Calculated properties

optB86b-vdW gives Au3Zn (P-6m2, #187) (remark: without LO-TO splitting) a highest zone-center phonon of 203 cm⁻¹.

LDA predicts that AgMn2InTe4 (I-42m, #121) has a magnetic moment of 0.00 μB per atom.

BEEF-vdW predicts that Cu2In4SbPSe4 (C222, #21) has a shear modulus (Hill average) of 20.22 GPa, a Young's modulus (Hill average) of 52.90 GPa, a Poisson's ratio (Hill average) of 0.308, a longitudinal speed of sound in a polycrystal of 3.739 km/s, a transverse speed of sound in a polycrystal of 1.969 km/s and an elastic Debye temperature of 215.9 K.

HSE gives CuIn2AsSe2 (I-4m2, #119) a computed smallest direct gap of 0.480 eV.

QSGW predicts that B2NP (R3m, #160) has a computed smallest direct gap of 2.719 eV.

LAK gives Ti3ZnC2 (P63/mmc) a density of states within about 0.4 eV of the Fermi level of 0.404 states/eV per atom.

GGA-PBEsol gives RbCaSbCl6 (P312, #149) a volume of 33.4 Å³ per atom.

HSE gives hcp Au (initial structure: hcp) a density of states within about 0.2 eV of the Fermi level of 0.254 states/eV per atom and a mean Fermi velocity of 14.88 10⁵ m/s.

B3LYP+SOC gives ordered Mg0.5Hg0.5Se (P-4m2, #115) a computed band gap of 1.52 eV.

r²SCAN gives ordered Ga0.6Al0.4P (Imm2, #44) a computed band gap of 1.88 eV.

PET-MAD-S 1.6 (machine-learned potential) predicts that AgTeF6 (Fm-3m) has a bulk modulus of 41 GPa.

In the lab, InP (P63mc) shows a band gap of 1.42 eV (nanostructure, 300 K, photoluminescence). PBEsol+D3 gives wurtzite InP (P63mc, #186) (+0.5% [1-100] uniaxial strain) a computed band gap of 0.72 eV.